{"formula": "cesium hexafluoroniobate", "sg": "R-3", "case": "(11-20) surface plane, 8.0 Å film", "xc": "rSCAN", "electron affinity [eV]": 3.99}
{"formula": "manganese", "sg": "Fm-3m", "case": "(110) surface plane, 5.0 Å film", "xc": "MEAM (force field)", "surface energy [J/m2]": 1.48}
{"formula": "indium aluminum antimonide In2AlSb3", "sg": "P3m1", "case": "(11-20) surface plane, 4.5 Å film", "xc": "GGA-PBEsol", "surface energy [J/m2]": 0.41}
{"formula": "ordered HgS0.5Se0.5", "sg": "P3m1", "case": "(11-20) surface plane, 4.2 Å film", "xc": "r2SCAN meta-GGA", "mean distance to the nearest neighbour [Å]": 2.488, "distance between the film's outermost nuclei [Å]": 2.712, "shortest distance between two atoms [Å]": 2.424}
{"formula": "barium platinum phosphide BaPtP", "sg": "P213", "case": "Te-on-P substitution (Te_P), 25% Te", "xc": "RPBE", "density of states within about 0.4 eV of the Fermi level [states/eV per atom]": 0.443}
{"formula": "B20 CoGe", "sg": "P213", "case": "(001) surface, 9.3 Å film", "xc": "LAK", "computed band gap [eV]": 0.00, "expt.": "bulk CoGe (P213): band gap 0 eV (metallic, no gap)"}
{"formula": "macedonite (lead titanate)", "case": "neutral Ti vacancy (V_Ti), 30-atom cell", "xc": "GGA-PBEsol", "remark": "doubtful", "computed gap between filled and empty levels [eV]": 0.406}
{"formula": "Li-Ag compound LiAg", "sg": "P4/mmm", "xc": "PET-OMat-S (machine-learned potential)", "volume [Å³/atom]": 16.1, "expt.": "LiAg (Pm-3m): volume 15.90 Å³/atom (diffraction)"}